{"compound": "orthorhombic C3OTi4", "space_group": "Cmmm, no. 65", "method": "r2SCAN+rVV10", "average volume per atom [A^3/atom]": 10.0}
{"compound": "orthorhombic IrO4Pt", "space_group": "Cmmm, no. 65", "method": "vdW-DF", "average volume per atom [A^3/atom]": 11.5}
{"compound": "Pd3Sn", "space_group": "Pmmn", "measured": "Pd3Sn (Pm-3m): volume 15.61 Å³/atom (diffraction)", "method": "PBEsol", "average volume per atom [A^3/atom]": 15.7}
{"compound": "Si5CGe4", "space_group": "I-4m2", "method": "PBEsol", "average volume per atom [A^3/atom]": 18.6}